Simulation summary

Formula, Symmetry, Case, Method, Remark, Result, expt.
W₂MoS₆, -, atomically thin sheet, HSE06 hybrid DFT, -, computed E_g^dir 2.476 eV, -
HfTi3O8, Cmmm, +1% uniaxial strain along [100], GFN1-xTB (tight binding), doubtful, electron effective mass m* 3.91 mₑ, -
hexagonal indium(III) nitride, -, (112̄0)-plane biaxial strain: -3.6%, MACE-MPA-0 (machine-learned potential), -, cell volume per atom 16 Å3/atom, unstrained InN (P63mc): volume 15.39 Å³/atom (diffraction)
Ga₄N₂PAs, "P3m1, No. 156", [0001] axis strained uniaxially by +0.75%, DFT (PBE), -, average Poisson strain -0.175 %, -
NiZnSn2, P-3m1, -, DFT-LDA, -, density of electronic states g(E) within roughly 0.2 eV on either side of the Fermi level 0.370 states/eV per atom; ⟨v_F⟩ 9.125 10⁵ m/s; Hill shear modulus 42.18 GPa; VRH Young's modulus 110.3 GPa; elastic modulus C11 145.9 GPa; elastic modulus C12 77.80 GPa, -
BeAl, "P6̄m2, No. 187", pressure: 2 GPa, revPBE, -, density of electronic states g(E) within roughly 0.2 eV on either side of the Fermi level 0.367 states/eV per atom; ⟨v_F⟩ 12.13 10⁵ m/s, -
Cs₂SnI₆ (cesium hexaiodostannate(IV)), "Fm3̄m, No. 225", (110)-plane biaxial strain: -0.5%, MACE-MPA-0 (machine-learned potential), without LO-TO splitting, highest phonon wavenumber at q = 0 (without LO–TO splitting) 149 cm⁻¹, -
Pb₂ZrGeN₄, "Cm, No. 8", pressure: 15 GPa, MACE-MPA-0 (machine-learned potential), -, cell volume per atom 14 Å3/atom, -
Cu₂InAlO₄, "C2/m, No. 12", -, DFT-LDA, doubtful, harmonic average of the effective mass of holes over crystal directions 3.090 mₑ, -
Bi₄S₃Te₃, "Cm, No. 8", -, PBE+D3(BJ), -, computed E_g^dir 0.474 eV, "Bi2Te1.5S1.5 (alloy, R-3m): band gap 0.2 eV (ARPES at 10-80 K)"
B1 barium telluride, -, [001] axis strained uniaxially by +2.4%, GW (G₀W₀@PBE), -, computed E_g^dir 3.050 eV, -
In2GaPAs2, P-4m2, -1% biaxial strain in the (001) plane, PET-MAD-S 1.6+D3(BJ) (machine-learned potential), -, cell volume per atom 25 Å3/atom, -
SnSi₃C₂Ge₂, "Pmm2, No. 25", (100)-plane biaxial strain: +1.2%, DFT (PBE), -, density of electronic states g(E) within roughly 0.2 eV on either side of the Fermi level 0.222 states/eV per atom, -
SnWO₅, "Pmn2₁, No. 31", [001] axis strained uniaxially by +2.4%, DFT (PBE), -, electron effective mass m* 0.68 mₑ, -
ZrNi₆Ge₃Si₃, "P6̄m2, No. 187", -, DFT (PBEsol), -, cell volume per atom 13 Å3/atom, -
RhAl, P3m1, -, DFT-LDA, -, density of electronic states g(E) within roughly 0.2 eV on either side of the Fermi level 0.608 states/eV per atom, -
Mg2CdZn3O6, R3, +2.4% uniaxial strain along [0001], DFT (PBEsol), without LO-TO splitting, highest phonon wavenumber at q = 0 (without LO–TO splitting) 567 cm⁻¹, -
RuCo3GeSi3, R3, "+1.5% biaxial strain in the (0001) plane, other dimensions held", DFT (PBEsol), -, net magnetization 0.1 Bohr magnetons per atom, -
VGe₂Bi, "R3m, No. 160", -, DFT (PBE), -, net magnetization 0.4 Bohr magnetons per atom, -
HfTiO4, P-4m2, at 20 GPa, DFT (PBE), -, lattice parameter along the a axis 3.422 angstrom; c-axis lattice parameter 4.974 angstrom; crystal density 8.276 g/cc; ⟨d_NN⟩ 1.972 angstrom; minimum distance from Hf to its nearest neighbors 1.996 angstrom; d_max from Hf to its first coordination shell 1.996 angstrom, HfTiO4 (Pbcn) at ambient pressure: density 7.21 g/cm³
Co2MoVP4, P-6m2, +3% uniaxial strain along [0001], rSCAN, -, computed band-gap energy 0.0 eV, -
NaAuTe, "P4/nmm, No. 129", -, DFT-LDA, -, E_f -0.4 eV atom⁻¹, -
Sc₄InN₅, "Immm, No. 71", (001)-plane biaxial strain: -1.5%, r2SCAN meta-GGA, -, lattice parameter along the a axis 3.170 angstrom; lattice parameter b 4.475 angstrom; c-axis lattice parameter 16.16 angstrom; crystal density 5.283 g/cc; ⟨d_NN⟩ 2.227 angstrom; minimum distance from N to its nearest neighbors 2.210 angstrom, -
LaGaSc₂O₆, "R3, No. 146", -, AM05, -, computed band-gap energy 4.3 eV, -